zirconium monophosphide in R3m by r2SCAN -> V/N 18.7 A^3/atom [observed: ZrP (Fm-3m): volume = 18.30 Å³/atom (diffraction)]